Calculated properties

| formula | symmetry | experiment | theory | result |
|---|---|---|---|---|
| As1 Ni1 O4 | I4$_{1}$md | - | r2SCAN+U | bulk elastic modulus 190 GPa |
| chalcopyrite AgInSe$_{2}$ | I$\bar{4}$2d | band gap 1.24 eV (chalcopyrite), density 5.81 g/cm³ (chalcopyrite, X-ray) | hybrid DFT (HSE06) | calculated min. direct gap 0.96 eV; density ρ 5.59 g cm⁻³; formation energy with respect to competing phases -52 meV per atom |
| Ba2 F1 In1 O3 | P4/nmm | band gap 4.28 eV (powder, diffuse reflectance) | hybrid DFT (HSE06) | calculated VBM–CBM gap 3.63 eV |
| Cu4 Nb5 Si4 | I4/m | - | DFT (r2SCAN) | r2SCAN square-wire resistivity ρ (w = 8 nm, T = 300 K, any SOC correction included) 57.2 micro-ohm cm; r2SCAN Drude scattering time τ of electrons at 300 K, including any SOC correction 21.6 fs; electrical resistivity due to phonon scattering at 77 K in the Ziman approximation, using r2SCAN with any correction for spin-orbit interaction 3.99 micro-ohm cm; Drude plasma energy at the r2SCAN level, with any correction for the spin-orbit interaction 2.52 eV; relative increase in electron-phonon resistivity with temperature at 300 K in r²SCAN (spin-orbit correction included, if any) 0.391 % per K; electrical resistivity anisotropy ratio (max/min) 1.44 |
| Ca1 Cd1 Pb1 | P$\bar{6}$2m | - | DFT (r2SCAN) | cell volume per atom 27.7 Å³/atom |
| Ba1 In2 Sb4 | Pnma | band gap 0.1 eV (approximate) | hybrid DFT (HSE06) | calculated min. direct gap 0.65 eV |
| Sc1 Te2 | Immm | - | r2SCAN+rVV10 | density ρ 6.15 g cm⁻³; formation energy with respect to competing phases 56 meV per atom; cohesive energy 4.22 eV atom⁻¹; density of states at the Fermi level 0.28 per eV per atom |
| Be2 Ca1 P2(10$\bar{1}$1) slab | P$\bar{3}$m1 | - | DFT (r2SCAN) | surface energy 0.53 J/m2 |